DFT results

[optB88-vdW] NbSn2 (Fddd), on the lattice of WSn2: DOS within ~0.4 eV of EF = 0.522 states/eV per atom
[HSE03] Y4PbPTe2 (Imma): DOS within ~0.4 eV of EF = 0.247 states/eV per atom
[GGA-PBEsol] V11Ni (Immm): DOS within ~0.4 eV of EF = 1.229 states/eV per atom, Voigt–Reuss–Hill shear modulus = 47.56 GPa, modulus of elasticity (Hill average) = 132.3 GPa, Poisson's ratio (Voigt–Reuss–Hill average) = 0.391, longitudinal wave velocity of the polycrystalline aggregate = 6.258 km/s, shear sound speed (polycrystalline) = 2.652 km/s
[GGA-PBEsol] monoclinic PdMoS₄ (#14): DOS within ~0.4 eV of EF = 0.546 states/eV per atom, Voigt–Reuss–Hill shear modulus = 66.36 GPa, modulus of elasticity (Hill average) = 171.1 GPa, Poisson's ratio (Voigt–Reuss–Hill average) = 0.289, longitudinal wave velocity of the polycrystalline aggregate = 6.281 km/s, shear sound speed (polycrystalline) = 3.419 km/s
[GGA-PBEsol] ReW3O12 (Im-3m), on the lattice of U3ReO12 (remark: doubtful): DOS within ~0.4 eV of EF = 0.167 states/eV per atom
[GGA-PBEsol] orthorhombic SiCoGe (#62), uniaxial [010] strain of -2%: DOS within ~0.4 eV of EF = 0.567 states/eV per atom, strain energy Es = 2.578 meV atom⁻¹, applied uniaxial stress (σ > 0 for tension) = -2.703 GPa
[HISS] orthorhombic Au₂PdNi₃Ta₂ (#72), Ibam chemical order, 25% hetero-pairs: DOS within ~0.4 eV of EF = 0.452 states/eV per atom
[SCAN+rVV10] Be8HfTa3 (Fmmm): DOS within ~0.4 eV of EF = 0.336 states/eV per atom
[DFT-LDA] trigonal Sb₃Ga₃N₅As (#156), +1% biaxial strain parallel to (0001): DOS within ~0.4 eV of EF = 0.240 states/eV per atom
[HISS] Zr2TiCo3Cu6 (Fmmm), +0.8% biaxial strain in the (001) plane: DOS within ~0.4 eV of EF = 0.248 states/eV per atom
[r²SCAN] SrFeCr2O8 (P-3m1), -2% uniaxial strain along [11-20]: DOS within ~0.4 eV of EF = 0.242 states/eV per atom, spin polarization near the Fermi level = -99.47 %, largest local magnetic moment (spin contribution) = 3.775 μB, strain energy Es = 1.497 meV atom⁻¹, applied uniaxial stress (σ > 0 for tension) = -1.749 GPa
[HSE] trigonal Al₃B₃Sb₄As₂ (#156), -2.4% biaxial strain parallel to (0001): DOS within ~0.4 eV of EF = 0.103 states/eV per atom, strain energy Es = 13.42 meV atom⁻¹, mean in-plane stress (negative in compression) = -4.178 GPa
[MS-PBEl] monoclinic Sn₃HfTeS₇ (#6): DOS within ~0.4 eV of EF = 0.109 states/eV per atom
[SG4] orthorhombic Sn₂Cr (#70): DOS within ~0.4 eV of EF = 0.818 states/eV per atom
[r²SCAN] orthorhombic MoNb₁₁ (#65): DOS within ~0.4 eV of EF = 1.287 states/eV per atom, Voigt–Reuss–Hill shear modulus = 22.85 GPa, modulus of elasticity (Hill average) = 65.78 GPa, Poisson's ratio (Voigt–Reuss–Hill average) = 0.440, longitudinal wave velocity of the polycrystalline aggregate = 4.933 km/s, shear sound speed (polycrystalline) = 1.621 km/s
[GGA-PBEsol] trigonal Fe₂Si (#164), spins antiparallel between neighbouring (11-20) planes: DOS within ~0.4 eV of EF = 0.845 states/eV per atom
[GGA-PBEsol] Mg2CoO3 (Immm) (remark: not the ground state): DOS within ~0.4 eV of EF = 0.702 states/eV per atom, largest local magnetic moment (spin contribution) = 2.399 μB
[MS1] TaWMo2S8 (Cm), -1.2% biaxial strain in the (100) plane: DOS within ~0.4 eV of EF = 0.260 states/eV per atom
[GGA-PBEsol] orthorhombic GaPu (#65): DOS within ~0.4 eV of EF = 2.086 states/eV per atom, spin polarization near the Fermi level = 70.26 %, largest local magnetic moment (spin contribution) = 4.892 μB
[TPSS] SiTe2 (Pa-3): DOS within ~0.4 eV of EF = 0.565 states/eV per atom
[GGA-PBEsol] tetragonal Fe₉PdPt₂ (#123): DOS within ~0.4 eV of EF = 1.189 states/eV per atom, spin polarization near the Fermi level = -37.92 %, largest local magnetic moment (spin contribution) = 2.669 μB
[HSE] monoclinic Au₄Y₄SiGe₃ (#8): DOS within ~0.4 eV of EF = 0.307 states/eV per atom
[TASK] Cu2CdSnSe4 (Aem2): DOS within ~0.4 eV of EF = 0.272 states/eV per atom
[r²SCAN] tetragonal GaCrBr₂F (#123), without spin polarization: DOS within ~0.4 eV of EF = 0.986 states/eV per atom
[BLYP] trigonal AlCu₉NiIr (#156): DOS within ~0.4 eV of EF = 0.494 states/eV per atom
[r²SCAN] orthorhombic Tl₆Co₅Mn (#65), +2% biaxial strain parallel to (001): DOS within ~0.4 eV of EF = 0.613 states/eV per atom, spin polarization near the Fermi level = -44.76 %, largest local magnetic moment (spin contribution) = 4.157 μB
[r²SCAN] orthorhombic Ni₈Fe₃Mn (#69), +3% shear, axes [001] and [010]: DOS within ~0.4 eV of EF = 0.656 states/eV per atom, spin polarization near the Fermi level = -56.31 %, largest local magnetic moment (spin contribution) = 3.631 μB, strain energy Es = 4.054 meV atom⁻¹, σ_shear = 3.861 GPa
[r²SCAN] trigonal Co₇Rh₂Ru₃ (#156): DOS within ~0.4 eV of EF = 0.971 states/eV per atom, spin polarization near the Fermi level = -29.81 %, largest local magnetic moment (spin contribution) = 2.002 μB
[AM05] orthorhombic Sn₂Si₄C₃Ge₃ (#25), -2% biaxial strain parallel to (010): DOS within ~0.4 eV of EF = 0.073 states/eV per atom
[r²SCAN] triclinic AuPd₃Lu (#1), P1 chemical order, 39% hetero-pairs: DOS within ~0.4 eV of EF = 0.480 states/eV per atom, energy per atom referenced to the Cm atomic arrangement = 7.611 meV atom⁻¹
[r²SCAN+SOC] orthorhombic MnLaGe (#59), FM configuration: DOS within ~0.4 eV of EF = 0.843 states/eV per atom, largest local magnetic moment (spin contribution) = 3.478 μB, maximum absolute local orbital moment = 0.007 μB; vs experiment: MnLaGe (P4/nmm): ordered moment 3.58 μB (for Mn, 2 K, neutron powder diffraction)
[r²SCAN] trigonal LaBaP₂O₈ (#164), with the lattice vectors of BaScP₂O₈: DOS within ~0.4 eV of EF = 0.708 states/eV per atom